Computed values

compound, space group, system, theory, remark, result, measured
Y2ZnAl3, "P63/mmc, hexagonal", -, DFT-LDA, -, formation energy -0.51 eV/atom, -
LaInF6, Fm-3m, "+2% biaxial strain in the (001) plane, other dimensions held", GGA-PBEsol, -, static dielectric constant 6.5, -
Au2SnS2Se, Cmc21, -, r²SCAN, doubtful: two programs disagree under PBEsol, lattice constant a 12.14 Å, -
PbGe2, "P-3m1, trigonal", in the SnGe2 lattice, GGA-PBEsol, -, density of states within about 0.2 eV of the Fermi level 0.138 states/eV per atom, -
Pd4Ni, "I4/mmm, tetragonal", -, MACE-MPA-0 (machine-learned potential), -, elastic constant C44 87.61 GPa; Poisson's ratio (Hill average) 0.338; longitudinal speed of sound in a polycrystal 4.580 km/s; transverse speed of sound in a polycrystal 2.268 km/s; elastic Debye temperature 310.1 K, -
Ca2RhPt3, R-3m, -, r²SCAN, -, volume 18.3 Å³/atom, -
HfNb2N3, P-6m2, -, GGA-PBEsol, -, density of states within about 0.4 eV of the Fermi level 0.284 states/eV per atom; shear modulus (Hill average) 187.9 GPa; Young's modulus (Hill average) 470.8 GPa; elastic constant C11 578.9 GPa; elastic constant C12 200.3 GPa; elastic constant C13 165.4 GPa, -
Ti5Ru3, "P4/mmm, tetragonal", -, MACE-MPA-0 (machine-learned potential), -, shear modulus (Hill average) 83.18 GPa; Young's modulus (Hill average) 217.6 GPa; elastic constant C11 357.8 GPa; elastic constant C12 94.51 GPa; elastic constant C13 112.3 GPa; elastic constant C33 349.0 GPa, -
MnRh, "Pm-3m, cubic", -, CHGNet 0.3.0 (machine-learned potential), -, volume 14.0 Å³/atom, volume 14.10 Å³/atom (diffraction)
V3C2, "R-3c, rhombohedral", -, HSE, without LO-TO splitting, highest zone-center phonon 747 cm-1, -
VSeBr, "P21/m, monoclinic", under 4 GPa pressure, HISS, -, magnetic moment 0.67 μB/atom, -
Sr8Sb3As, "Amm2, orthorhombic", -, MACE-MPA-0 (machine-learned potential), -, bulk modulus 28 GPa, -